With M11, we obtain for C4H11NO2Te (space group Pmn2_1) (at a pressure of 1.5 GPa) a theoretical Eg^dir of 8.889 eV. With DFT-PBEsol, we obtain for antiferrodistortive SrTiO3 (at a pressure of 3 GPa) a theoretical Eg^dir of 1.975 eV. Experiment gives SrTiO3 (I4/mcm) at ambient pressure a band gap of 3.2 eV (single crystal, 4.2 K, spectroscopic ellipsometry). With HSE06@PBE, we obtain for a free-standing 2D crystal of InTe (in the unit cell of InSe) a theoretical Eg^dir of 2.527 eV. Calculations on ZnSiO3 (space group Amm2) (in the unit cell of ZnGeO3) with evGW@r²SCAN yield a theoretical Eg^dir of 6.341 eV. Calculations on wolframite-type MgMoO4 with DFT (LDA) yield a theoretical Eg^dir of 2.697 eV. In the lab, MgMoO4 (C2/m) shows a band gap of 4.97 eV (single crystal, optical absorption edge). Calculations on Na2I3BrF2 (space group I4mm) with DFT (r2SCAN) yield a theoretical Eg^dir of 1.235 eV. With HSE06@PBE, we obtain for MgZnSSe (space group R3m) (ε_biax = -1% in the (10-10) plane) a theoretical Eg^dir of 2.989 eV. With HSE06+D3(BJ), we obtain for CaS2C2O6F6 (space group R-3) (ε_biax = -1.2% in the (0001) plane) a theoretical Eg^dir of 8.893 eV. With DD-RSH-CAM, we obtain for ilmenite-type MgGeO3 (space group R-3) a theoretical Eg^dir of 7.894 eV. When MgGeO3 (Pbca) is measured, the optical gap is 5.68 eV (polycrystal, 295 K, diffuse reflectance). Calculations on Pb3ZnTe4 (space group P-43m) with hybrid DFT (HSE06) yield a theoretical Eg^dir of 1.335 eV and a median optical transition energy of 4.081 eV. With GW (G₀W₀@r²SCAN), we obtain for CsNbI5Cl (space group P1) a theoretical Eg^dir of 1.709 eV. With MS0, we obtain for C5H4N2O2 (space group P2_1/m) (at a pressure of 3 GPa) a theoretical Eg^dir of 3.299 eV. Calculations on β-FeSi2 (at a pressure of 6 GPa) with OFR2 yield a theoretical Eg^dir of 0.997 eV. Experiment gives FeSi2 (Cmce) at ambient pressure a smallest direct gap of 0.83 eV. Calculations on GeSiO4 (space group Cmmm) (in the unit cell of SnSiO4) with B1WC yield a theoretical Eg^dir of 2.930 eV. Calculations on CsSrCaO6I (space group R3) with DSH yield a theoretical Eg^dir of 6.561 eV. With GLLB-SC, we obtain for Sr4PbSnS6 (space group C2/m) a theoretical Eg^dir of 3.125 eV. With GW (G₀W₀@r²SCAN), we obtain for Cu3AuS2 (space group R32) a theoretical Eg^dir of 1.789 eV. Calculations on Sr3MoO6 (space group C2/m) (-2.25% [010] uniaxial strain, lateral dimensions fixed) with hybrid DFT (HSE06) yield a theoretical Eg^dir of 3.917 eV, an E(ε) − E(0) of 4.629 meV per atom and a uniaxial tensile stress (negative in compression) of -4.226 GPa. With hybrid DFT (HSE06), we obtain for MgCd2HgS4 (space group P3m1) a theoretical Eg^dir of 1.840 eV, a G_VRH of 18.80 GPa, an E_Hill of 51.02 GPa, a single-crystal elastic constant C11 of 86.16 GPa, a single-crystal elastic constant C12 of 50.07 GPa and a single-crystal elastic constant C13 of 41.95 GPa. With r²SCAN+D3(BJ), we obtain for alpha-SeO2 (uniaxially strained by -2.4% along [100]) a theoretical Eg^dir of 4.135 eV. Calculations on HgF (space group I4/mmm) (at a pressure of 0.5 GPa) with DFT (r2SCAN) yield a theoretical Eg^dir of 2.946 eV. Calculations on Pb2ZnSn3S6 (space group C2/m) with hybrid DFT (HSE06) yield a theoretical Eg^dir of 0.735 eV and a median optical transition energy of 3.166 eV. With TASK, we obtain for CuScSe2 (space group P3m1) a theoretical Eg^dir of 1.649 eV. With HSE06+D3, we obtain for C4H4O2 (space group P2_1) a theoretical Eg^dir of 5.047 eV. Calculations on Pb2STe (space group R-3m) with HSEsol yield a theoretical Eg^dir of 0.967 eV. Calculations on ZrMoWO8 (space group Cm) with GW (G₀W₀@PBE) yield a theoretical Eg^dir of 4.494 eV. With rev-vdW-DF2, we obtain for HfNI (space group P4/nmm) a theoretical Eg^dir of 2.203 eV. Calculations on rocksaline MgWN2 (ε_biax = +1% in the (0001) plane) with MN12-SX yield a theoretical Eg^dir of 2.494 eV. Calculations on LaSO (space group Cmce) ([100]–[001] shear strain: +2.4%) with GW (G₀W₀@r²SCAN) yield a theoretical Eg^dir of 3.858 eV. Calculations on C3H12GaN (space group R3m) (at a pressure of 6 GPa) with DD-r²SCANH yield a theoretical Eg^dir of 8.592 eV. With hybrid DFT (HSE06), we obtain for CsLiTeBr4Cl2 (space group C2) a theoretical Eg^dir of 3.488 eV. With HSE06+D3(BJ), we obtain for C10H6Ga2F4N4 (space group C2/m) (uniaxially strained by -1.5% along [001]) a theoretical Eg^dir of 4.956 eV.